rev-vdW-DF2 predicts that orthorhombic ordered SnS0.5Se0.5 (Amm2) (-0.5% equibiaxial strain in (001)) has a strain energy of 0.554 meV atom⁻¹ and a mean in-plane stress σ∥ (positive = tensile) of -0.642 GPa. MACE-MPA-0 (machine-learned potential) gives cubic KSrNbPO6 (F-43m) a polycrystalline longitudinal sound velocity of 7.604 km s⁻¹, a polycrystalline transverse sound velocity of 4.243 km s⁻¹ and a θD from elastic constants of 624.7 K. PET-OMat-S (machine-learned potential) gives tetragonal NiW (P4/mmm) a volume of 13.4 A^3/atom. PBEsol gives trigonal InGa2NAs2 (P3m1) a density of states N(E) averaged over approximately EF ± 0.2 eV of 0.133 states/eV per atom. LAK gives Mo4Se5S3 (Cm) (-1% uniaxial strain along [010]) (remark: doubtful) an electron effective mass of 0.64 m_e. PBE+D3(BJ) predicts that ice VIII (H2O) (I41/amd) (-1% biaxial strain in the (001) plane) has a volume of 6.1 A^3/atom. As measured, unstrained H2O (I41/amd) has a volume of 6.20 Å³/atom (diffraction). r2SCAN gives hexagonal Zn4InScO7 (P63/mmc) (+3% equibiaxial strain in (0001)) a mean in-plane stress σ∥ (positive = tensile) of 7.957 GPa. PBE gives rhombohedral CrNbCSi (R3m) (-1.6% equibiaxial strain in (0001)) a density of states N(E) averaged over approximately EF ± 0.2 eV of 0.890 states/eV per atom, an average Fermi velocity of 2.723 10⁵ m/s, a spin polarisation near the Fermi level of -16.14 % and a maximum site-projected spin moment of 0.384 μB. MACE-MPA-0 (machine-learned potential) predicts that TiCo2Cu (P3m1) has a K0 of 138 GPa. LDA predicts that TiSnS4 (Pc) (+2.4% biaxial strain in the (001) plane) has a strain energy of 6.290 meV atom⁻¹ and a mean in-plane stress σ∥ (positive = tensile) of 2.095 GPa. PBEsol predicts that triclinic AuIn2Sb2 (P-1) (-0.75% equibiaxial strain in (001)) has a volume of 24.3 A^3/atom. PBEsol gives monoclinic GeHfO4 (P21/m) (uniaxially strained by +3% along [100], zero transverse strain) (remark: doubtful) a directional harmonic mean hole mass ⟨1/mh*⟩⁻¹ of 3.211 m_e. PBEsol gives monoclinic NbMo3 (P2/m) a mean distance between the niobium site and the 8 closest atoms of 2.742 angstrom. PET-OMat-S (machine-learned potential) predicts that delta-TiH2 (-1.5% equibiaxial strain in (110)) (remark: without LO-TO splitting) has a highest optical phonon frequency at Γ of 1300 cm^-1. LDA predicts that monoclinic WMo3S4Te4 (Pm) has a density of states N(E) averaged over approximately EF ± 0.4 eV of 0.355 states/eV per atom. PW91 gives HfTiO4 (Cm) (+1% biaxial strain in the (010) plane) a calculated lowest direct bandgap of 3.210 eV. HSE06@PBE gives monoclinic CdPbO2 (P21/m) a calculated lowest direct bandgap of 1.676 eV. PBE0 gives rhombohedral PbSiP2 (R3m) (under an applied pressure of 2 GPa) (remark: doubtful: the step to a band edge, which was taken from another method's bands, may not hold here) a calculated lowest direct bandgap of 2.120 eV. PBE+D3(BJ) predicts that Ag (Fm-3m) (at 6 GPa) has a density of states N(E) averaged over approximately EF ± 0.2 eV of 0.255 states/eV per atom, an average Fermi velocity of 14.43 10⁵ m/s, a Drude plasma energy ħω_p averaged over directions of 9.390 eV and a directionally averaged resistivity–mean free path product of 8.158 10⁻¹⁶ Ω m². Experiment gives Ag (Fm-3m) at ambient pressure a plasma energy of 9.01 eV (Drude fit by eye to infrared optical constants). PBEsol gives hexagonal Na2VCS (P-6m2) a crystal density of 2.449 g/cm³, a mean nearest-neighbor separation of 2.371 angstrom, an a of 3.359 angstrom, a lattice parameter c of 9.783 angstrom and a mean distance between the sodium site and the 4 closest atoms of 2.762 angstrom. MACE-MPA-0 (machine-learned potential) predicts that trigonal ordered Hg0.5Cd0.5Se (P3m1) (under an applied pressure of 3 GPa) (remark: without LO-TO splitting) has a highest optical phonon frequency at Γ of 177 cm^-1. PBE gives TiZr2Al (R-3m) a net magnetization of 0.00 μB/atom. LDA gives rhombohedral Cd2AsI (R3m) a K0 of 32 GPa. BLYP predicts that cubic Cs2NaFeF6 (Fm-3m) (remark: without LO-TO splitting) has a highest optical phonon frequency at Γ of 457 cm^-1. PBEsol gives PtCu2Al (R-3m) a density of states N(E) averaged over approximately EF ± 0.2 eV of 0.290 states/eV per atom. PET-OMat-S+D3(BJ) (machine-learned potential) predicts that hexagonal GaSc5N6 (P-6m2) has a lowest zone-center optical phonon frequency (negative if imaginary) of 123.7 cm^-1. PBEsol gives trigonal VCo2 (P-3m1) a DOS at EF of 1.363 states/eV per atom, an average Fermi velocity of 2.655 10⁵ m/s, a spin polarisation near the Fermi level of -23.31 % and a maximum site-projected spin moment of 0.808 μB. PBE predicts that orthorhombic Nb3V2CN4 (Amm2) (+1.5% equibiaxial strain in (010)) has a density of states N(E) averaged over approximately EF ± 0.2 eV of 0.420 states/eV per atom. rev-vdW-DF2 predicts that tetragonal ordered CdS0.5Se0.5 (P4/nmm) has a crystal density of 6.391 g/cm³, a mean nearest-neighbor separation of 2.724 angstrom, an a of 3.953 angstrom, a lattice parameter c of 11.17 angstrom and a mean distance between the cadmium site and the 3 closest atoms of 2.767 angstrom. MACE-MPA-0 (machine-learned potential) predicts that rhombohedral ordered In1.5Al0.5O3 (R3) (-1.2% equibiaxial strain in (0001)) has a strain energy of 3.799 meV atom⁻¹ and a mean in-plane stress σ∥ (positive = tensile) of -4.316 GPa. SevenNet-l3i5 (machine-learned potential) predicts that rhombohedral Ta2WN3 (R32) has a formation energy per atom of -0.80 eV atom⁻¹. PBEsol predicts that orthorhombic TiVO4 (Pnc2) (-3% strain applied along the [001] axis) has a net magnetization of 0.17 μB/atom.